[DFT-LDA] LuNaS₂ (space group R3̄m): formation enthalpy = -1.90 eV/atom
[AM05] ω-WB₂: formation enthalpy = -0.39 eV/atom
[optB88-vdW] 3R-CuLaO₂: formation enthalpy = -2.53 eV/atom
[HSE06 hybrid DFT] rock-salt ZrN (space group Fm3̄m): formation enthalpy = -1.86 eV/atom; vs measured: formation enthalpy = -87 kcal/mol (298 K)
[RPBE] La3LuSe6 (space group Pnnm): formation enthalpy = -1.92 eV/atom
[GGA-PBE] La₅Ge₃ (space group P6₃/mcm): formation enthalpy = -0.70 eV/atom
[optB88-vdW] B1 RbF: formation enthalpy = -2.89 eV/atom; vs measured: formation enthalpy = -557.7 kJ/mol (298 K)
[LAK] Ba6BiB3S12 (space group P21/c): formation enthalpy = -1.65 eV/atom
[PET-OMATPES (a learned potential that was trained on r²SCAN), at its own relaxed structure and not DFT's] C15 Mo₂Zr: formation enthalpy = -0.14 eV/atom; vs measured: formation enthalpy = -17.4 kJ/mol (powder, high-temperature direct synthesis calorimetry)
[AM05] Lu₅Ge₃ (space group P6₃/mcm): formation enthalpy = -0.81 eV/atom; vs measured: formation enthalpy = -745 kJ/mol (give or take 0.023, at 298 K)
[LAK] half-Heusler FeNbSb: formation enthalpy = -0.05 eV/atom
[revPBE+D3] RbCoF3 (space group Pm-3m): formation enthalpy = -2.13 eV/atom
[DFT-LDA] rhombohedral KIO₃ (space group R3m): formation enthalpy = -1.20 eV/atom; vs measured: KIO3 (P1): formation enthalpy = -508.4 kJ/mol (298 K)
[r²SCAN+D3] V₂Ba₃O₈ (space group R3̄m): formation enthalpy = -3.17 eV/atom
[revPBE+D3] AlNb₄C₃ MAX phase: formation enthalpy = -0.61 eV/atom
[revPBE] Cs₂CO₃ (space group P2₁/c): formation enthalpy = -1.63 eV/atom; vs measured: formation enthalpy = -1119 kJ/mol (298 K)
[optB86b-vdW] Sc₅Si₃ (space group P6₃/mcm): formation enthalpy = -0.80 eV/atom; vs measured: formation enthalpy = -719.1 kJ/mol (solute-solvent drop calorimetry at 1473 K)
[revPBE] Sc₂Cu₂Sr₃O₅S₂ (space group I4/mmm): formation enthalpy = -2.28 eV/atom
[r²SCAN+rVV10] fluorite-type TbO₂, 4f electrons in the valence: formation enthalpy = -3.47 eV/atom; vs measured: formation enthalpy = -3.356 eV/atom (298 K)
[BLYP] ZnWO4 (space group P2/c): formation enthalpy = -2.05 eV/atom; vs measured: formation enthalpy = -1273.8 kJ/mol (monoclinic, 298 K)
[r²SCAN+D4] CuHgSe₂O₆ (space group P2₁/c): formation enthalpy = -0.77 eV/atom
[vdW-DF-cx] C15 Bi₂Cs: formation enthalpy = -0.42 eV/atom
[revPBE] Dy3Ga5O12 (space group Ia-3d): formation enthalpy = -2.37 eV/atom
[vdW-DF2] CaGeO₃ perovskite (space group Pnma): formation enthalpy = -2.39 eV/atom; vs measured: CaGeO3 (triclinic, P-1): formation enthalpy = -1285.3 kJ/mol, or -2.6642 eV/atom (298 K)